Computed values

| Crystal | Space group | Case | Functional | Remark | Result | experiment |
|---|---|---|---|---|---|---|
| AuAg₁₂In₃ | Pmmm, #47 | +1.6% uniaxial strain along [010], other dimensions held | DFT-LDA | - | density of states N(E) averaged over approximately EF ± 0.4 eV 0.298 states/eV per atom | - |
| HfMoN₂ | P6̄m2, #187 | +2% biaxial strain in the (0001) plane | DFT (PBE) | - | V/N 11.2 Å^3/atom | - |
| HfCoPdSi₂ | Cmme, #67 | - | PET-OMat-S (machine-learned potential) | - | ΔHf -0.70 eV/atom | - |
| Y₂InN₃ | C2/m, #12 | - | rev-vdW-DF2 | doubtful: it includes the strain energy of another functional's geometry | ΔHf -1.27 eV/atom | - |
| ZrPtP₂Cl₂ | Pm, #6 | +1% uniaxial strain along [100] | PBE+D3(BJ) | - | largest P–ligand distance in the first coordination shell 2.739 Å; average lateral strain -0.517 % | - |
| ScGaAl₂P₄ | P4/mmm, #123 | - | r2SCAN meta-GGA | - | density of states N(E) averaged over approximately EF ± 0.2 eV 0.251 states/eV per atom | - |
| YFeTe₃ | Pm3̄m, #221 | - | DFT-LDA | doubtful | V/N 24.9 Å^3/atom | - |
| Zr₂Nb₄C₃N₃ | P3m1, #156 | +2.4% biaxial strain in the (10-10) plane, other dimensions held | DFT (PBE) | - | density of states N(E) averaged over approximately EF ± 0.4 eV 0.328 states/eV per atom; energy difference ΔE with respect to the unstrained lattice 25.40 meV/atom; avg. in-plane stress (+ = tension) 14.45 GPa | - |
| CdTeMoO₆ | P4̄2₁m, #113 | +2% biaxial strain in the (001) plane | HSE06@PBE | - | computed smallest direct gap 4.795 eV | unstrained CdTeMoO6 (tetragonal, P-421m): band gap = 3.59 eV |
| alpha-Ta₂C | P3̄m1, #164 | -1.2% biaxial strain in the (0001) plane | DFT (PBEsol) | without LO-TO splitting | highest Γ-point phonon frequency 683 cm-1 | - |
| ordered In₀.₄Ga₀.₂Al₀.₄P | Cm, #8 | - | DFT (PBEsol) | - | lattice parameter along the a axis 13.18 Å; b-axis length 3.972 Å; length of lattice vector c 9.747 Å; density 3.799 g cm⁻³; nearest-neighbor distance averaged over all atoms 2.397 Å; cell angle beta (conventional cell) 119.5 ° | - |
| CoPtPd₂Ni₄ | P4mm, #99 | - | DFT (PBEsol) | - | V/N 12.1 Å^3/atom | - |
| CrSBr | - | 2D form, -2.4% uniaxial strain in its plane, at right angles to a shortest lattice vector | PBEsol+U | - | IP 6.32 eV | - |
| rock-salt HfC | Fm-3m | +2% uniaxial strain along [001] | DFT (PBE) | without LO-TO splitting | highest Γ-point phonon frequency 436 cm-1 | - |
| AgLiTa2O6 | Cmmm | - | DFT (PBE) | - | largest Ag–ligand distance in the first coordination shell 2.761 Å | - |
| B3 ZnO | - | -4.5% biaxial strain in the (110) plane | SCAN | without LO-TO splitting | highest Γ-point phonon frequency 438 cm-1 | unstrained ZnO (P63mc): highest zone-centre phonon = 551.7 cm⁻¹ (single crystal, 10 K, inelastic neutron scattering) |